r2SCAN+rVV10 run on platinum ditelluride (PtTe2) (Pnma) finished: first-neighbor distance r(Pt–Te) = 2.68 angstrom
r2SCAN+U run on K3UGe2O8 (P-3m1) finished: mh (∥ ab) = 23 m₀, hole mass parallel to the c-axis = 30 m₀
r2SCAN run on Ti4FeSi (P4/mcc) finished: PDOS(EF) of titanium 3d orbitals per eV per atom of Ti = 0.75, PDOS(EF) of iron 3d orbitals per eV per atom of Fe = 0.46, PDOS(EF) of silicon 3p orbitals per eV per atom of Si = 0.095
r2SCAN run on VAu (C2/m) (remark: With all its spins parallel, the crystal lies 33 meV per spin above this order in r2SCAN, which is far less than in the model. So its spins don't follow the model, and none of these values can be relied on) finished: T_ord (mean field) = 862 K, asymptotic Curie temperature = -1600 K, spin wave (SW) bandwidth WSW = 402 meV, maximum spin-wave velocity = 130 km s⁻¹
r2SCAN+rVV10 run on C16H24Cl4CuN2 (C2) finished: total magnetic moment per atom = 0.02 μB/atom
HSE06 run on FrTiCl3 (C2/m) finished: computed energy gap = 2.32 eV
HSE06 run on cobalt titanium fluoride (CoTiF6) (R-3) finished: computed lowest direct bandgap = 3.96 eV
r2SCAN run on (NH4)2In2B2P4O16(OH)2 (P-1) finished: absolute value of eQV_zz/h at the indium nucleus = 39.8 MHz, In NQR frequency ν_NQR (highest line) = 6.44 MHz, electric field gradient Vzz at B = 0.25 ×10²¹ V/m², EFG asymmetry parameter η at the B site = 0.71, absolute value of eQV_zz/h at the boron nucleus = 0.240 MHz, B NQR frequency ν_NQR (highest line) = 0.130 MHz
r2SCAN run on Pd4InSn12 (Im-3) finished: real part ε1 of the complex permittivity for 633 nm light = -16, imaginary part of the dielectric function at 633 nm = 26
r2SCAN+rVV10 run on rubidium silver tantalum sulfide (Rb2AgTaS4) (Fddd) finished: mh* along a = 0.88 m₀, effective mass of holes in the b direction = 2.5 m₀, hole mass parallel to the c-axis = 5.8 m₀
r2SCAN shifted to the HSE06 gap run on GdTa3O9 (P-1) finished: static refractive index n(0) = 2.10, electronic part of the relative permittivity (εel) = 4.43, index of refraction at 589 nm = 2.16, optical anisotropy Δn in the long-wavelength limit = 0.022, Δn(589 nm) = 0.025, Abbe's number = 28
r2SCAN run on La4AuIn12 (Im-3m) finished: density of states at the Fermi energy = 0.43 per eV per atom
r2SCAN+rVV10 run on TlNdP2S7 (P21/c) finished: sulfur 3p band centre (filled states only, valence band top at zero) = -2.30 eV
r2SCAN run on Pd15PtIn4 (P4/mmm) finished: density of states at the Fermi energy = 0.88 per eV per atom
r2SCAN+rVV10 run on ikunolite (Bi4S3) finished: density of states at the Fermi energy = 0.12 per eV per atom
r2SCAN+SOC run on C3H5KO4 (P2_1/c) finished: spin splitting of the valence band = 0.00 meV, valence-band spin-splitting strength αv = 0.00 eV Å, conduction-band spin splitting = 0.00 meV, conduction-band spin-splitting coefficient α = 0.00 eV Å
r2SCAN shifted to the HSE06 gap run on K2SrVB5O12 (P21) finished: n(589 nm) at 38° from the a axis = 1.62, index of refraction along b at a wavelength of 589 nm = 1.65, refractive index n for 589 nm light polarised at 47° to the c axis = 1.69
r2SCAN+rVV10 run on Th2H2TeS2 (R-3m) finished: mh (∥ ab) = 1.0 m₀, hole mass parallel to the c-axis = 1.7 m₀
r2SCAN+U run on Co3TeO8 (P63mc) finished: electron effective mass in the ab plane = 10 m₀, electron effective mass me* along the c direction = 15 m₀
r2SCAN+rVV10 run on sodium yttrium uranium telluride (Na3Y2UTe6) (C2/m) finished: electron effective mass along [010] = 0.43 m₀, electron effective mass me* at 7° from a = 0.45 m₀, electron effective mass me* at 7° from the (001) normal = 0.63 m₀
r2SCAN+U run on Na4CoCr3O8 (C2/m) finished: ΔHf = -2.08 eV/atom
r2SCAN+U shifted to the HSE06 gap run on Li2FeP2O7 (P2_1) finished: refractive index at 589 nm approximately along c* = 1.61, n(589 nm) at 6° from the a axis = 1.62, index of refraction along b at a wavelength of 589 nm = 1.63
r2SCAN run on Sr2Ni4GeSb3 (P-4m2) finished: unscreened Drude plasma frequency ħω_p = 4.34 eV, smallest principal value of unscreened ħω_p = 3.20 eV, lowest bulk plasmon energy = 14.43 eV, quasi-static Q_LSPR (−ε1/ε2) at 633 nm = 0.40, opaque-surface solar absorptance α_sol = 43 %, visible light transmittance of a 10 nm film = 49 %
r2SCAN run on hafnium vanadium carbide (Hf2V2C3) (C2/m) finished: DOS at EF with SOC = 0.37 per eV per atom, cohesive energy Ec including the spin-orbit interaction = 7.15 eV/atom
r2SCAN+rVV10 run on magnesium telluride (MgTe) (P4/nmm) finished: average volume per atom = 31.4 Å³/atom [experimental value: MgTe (P63mc): volume = 33.00 Å³/atom (diffraction)]
r2SCAN run on Mg4Au3Ge (P4/mmm) finished: Drude plasma energy ħΩ_p = 8.13 eV, square root of the mean-square Fermi velocity = 12.5 ×10⁵ m/s, ρ0 × λ = 9.77 ×10⁻¹⁶ Ω m², smallest principal plasma frequency = 7.18 eV, ωp,max = 8.57 eV, ρλ product along the best axis = 9.00 ×10⁻¹⁶ Ω m²
r2SCAN+rVV10 run on SrLaSbTe (R3m) finished: average volume per atom = 36.2 Å³/atom
r2SCAN+U+rVV10 run on Ga2TiI8 (C2/m) finished: first-neighbor distance r(Ga–I) = 2.52 angstrom, first-neighbor distance r(Ti–I) = 2.92 angstrom
r2SCAN run on CaY2O4 (Fd-3m) finished: O NQR frequency ν_NQR (highest line) = 0.053 MHz
r2SCAN run on Ta-Nb-Sn compound TaNb2Sn (Ama2) finished: first-neighbor distance r(Ta–Nb) = 2.61 angstrom, Nb–Nb nearest-neighbor distance = 2.62 angstrom, first-neighbor distance r(Nb–Sn) = 2.95 angstrom
r2SCAN+U+rVV10 run on NaTlFe2Br8 (C2/m) finished: B/G = 2.58, longitudinal wave speed cL = 2.15 km s⁻¹, transverse sound velocity = 1.09 km s⁻¹, average sound velocity = 1.22 km s⁻¹, Debye temperature TD = 113 K, amorphous limit of the lattice thermal conductivity = 0.23 W/mK
r2SCAN+U run on barium gadolinium cobalt oxide (BaGd2CoO5) (Immm) finished: modulus of elasticity in shear = 65.2 GPa, E = 169 GPa, Poisson's ratio ν = 0.30, ρ_calc = 7.65 g cm⁻³, hydrostatic bulk modulus = 137 GPa, universal elastic anisotropy (AU) = 0.76